Simulation summary

* murdochite-type MnNi<sub>6</sub>O<sub>8</sub>: r²SCAN+U average volume per atom 9.6 Å3/atom; vs experimental value: volume = 9.60 Å³/atom (diffraction)
* manganese chloride (MnCl<sub>2</sub>) in I-42d, #122: r²SCAN volumetric mass density 2.51 g/cm^3, E<sub>compound</sub> − E<sub>competing</sub> phases 60 meV per atom, E<sub>coh</sub> 3.50 eV per atom; vs experimental value: MnCl2 (R-3m): cohesive energy = 3.5 eV per atom (heats of formation); MnCl2 (scacchite, R-3m): density = 2.977 g/cm³ (298 K, specific gravity)
* SmRh in Pm-3m: PBE average volume per atom 21.4 Å3/atom; vs experimental value: volume = 20.82 Å³/atom (diffraction)
* antifluorite Na<sub>2</sub>Te: HSE06, on r²SCAN's cells dE_g/dP (HSE06) 142.6 meV per GPa
* CaReO3 in R-3: r²SCAN heat of formation -2.19 eV per atom
* potassium manganese selenide (K<sub>2</sub>MnSe<sub>4</sub>) in I-42d, #122: r²SCAN volumetric mass density 3.33 g/cm^3, E<sub>compound</sub> − E<sub>competing</sub> phases 54 meV per atom, E<sub>coh</sub> 3.06 eV per atom
* β-RhLiO<sub>2</sub>: HSE06 calculated E<sub>g</sub> 3.39 eV
* rubidium iron oxide (Rb<sub>2</sub>FeO<sub>4</sub>) in Pnma, #62: r²SCAN+U highest magnetic moment on any atom 1.43 μ_B, magnetic polarization J 0.00 T, energy advantage of parallel spin alignment over the best alternative arrangement -0.5 meV per magnetic atom
* barium bismuth iron oxide (Ba<sub>2</sub>BiFeO<sub>6</sub>) in Fm-3m, #225, transition: Néel: r²SCAN+U fit to orders, mean field mean-field Néel temperature T_N from energy mapping 296 K
* L12 MnNi3 in Pm-3m: r²SCAN shear modulus of elasticity 100 GPa, Young's modulus E 256 GPa
* MnB<sub>2</sub>O<sub>4</sub> in I4<sub>1</sub>22, #98: r²SCAN+U+rVV10 heat of formation -2.30 eV per atom
* sodium strontium phosphide (NaSrP) in P-62m, #189: HSE06 magnetic moment 0.00 Bohr magnetons per atom
* lithium cobalt iron oxide (LiCoFe<sub>4</sub>O<sub>8</sub>) in Cm, #8: r²SCAN+U energy advantage of parallel spin alignment over the best alternative arrangement -123.6 meV per magnetic atom
* TiTh<sub>2</sub>ZnP<sub>2</sub>N<sub>8</sub> in C2, #5: PBEsol heat of formation -1.16 eV per atom
* barium iridium phosphide (BaIrP) in P2<sub>1</sub>3, #198: r²SCAN magnetic moment 0.00 Bohr magnetons per atom
* HfSiO<sub>4</sub> in I4<sub>1</sub>/amd, #141: an optimally tuned hybrid with spin-orbit coupling calculated E<sub>g</sub> 8.51 eV; vs experimental value: HfSiO4 (amorphous): band gap = 6.0 eV
* Cr<sub>2</sub>Cu<sub>2</sub>O<sub>7</sub>Cl<sub>2</sub> in C2, #5: r²SCAN heat of formation -1.33 eV per atom
* NiSeS in P2/m, #10: r²SCAN average volume per atom 17.3 Å3/atom
* NaVCl3 in Cmcm: r²SCAN volumetric mass density 2.43 g/cm^3, E<sub>compound</sub> − E<sub>competing</sub> phases 107 meV per atom, E<sub>coh</sub> 3.69 eV per atom
* osmium fluoride (OsF<sub>4</sub>) in Fdd2, #43: r²SCAN highest magnetic moment on any atom 0.92 μ_B, magnetic polarization J 0.35 T, energy advantage of parallel spin alignment over the best alternative arrangement 1 meV per magnetic atom
* titanium molybdenum boride (Ti<sub>2</sub>MoB<sub>4</sub>) in Pmm2, #25: r²SCAN magnetic moment 0.00 Bohr magnetons per atom
* Lu2Cu2AgAl in Cmcm, no spin: r²SCAN volumetric mass density 9.62 g/cm^3, E<sub>coh</sub> 4.14 eV per atom, density of states at the Fermi level 0.497 per eV per atom
* AgPO3 in R32: PBE heat of formation -1.49 eV per atom
* As<sub>2</sub>O<sub>3</sub> in Pnn2, #34: r²SCAN+D4 average volume per atom 13.7 Å3/atom; vs experimental value: As2O3 (P21/c): volume = 15.30 Å³/atom (diffraction)
* YFe<sub>2</sub>Co<sub>3</sub> intermetallic in R3m, #160: r²SCAN volumetric mass density 7.52 g/cm^3, E<sub>compound</sub> − E<sub>competing</sub> phases 161 meV per atom, E<sub>coh</sub> 4.63 eV per atom, density of states at the Fermi level 0.77 per eV per atom
* ScSeI in P3m1, #156: r²SCAN+rVV10 volumetric mass density 4.69 g/cm^3, E<sub>coh</sub> 4.49 eV per atom
* nickel manganese tungsten oxide (NiMn<sub>2</sub>WO<sub>6</sub>) in R3, #146: r²SCAN+U calculated E<sub>g</sub> 2.25 eV
* rhombohedral NaN<sub>3</sub>: r²SCAN+rVV10 volumetric mass density 1.93 g/cm^3, E<sub>coh</sub> 4.05 eV per atom; vs experimental value: density = 1.846 g/cm³ (hexagonal, 293 K)
* Ni2AlSi in Pmc21: PBE heat of formation -0.47 eV per atom
* CaNi2As2 in P4/nmm: r²SCAN volumetric mass density 6.31 g/cm^3, E<sub>compound</sub> − E<sub>competing</sub> phases 9 meV per atom, E<sub>coh</sub> 4.14 eV per atom, density of states at the Fermi level 0.57 per eV per atom
* Hg<sub>4</sub>O<sub>2</sub>BrF in P-1, #2: r²SCAN+D4 heat of formation -0.65 eV per atom
* lutetium zirconium boride (LuZr<sub>2</sub>B<sub>2</sub>) in P6<sub>3</sub>/mmc, #194: r²SCAN magnetic moment 0.21 Bohr magnetons per atom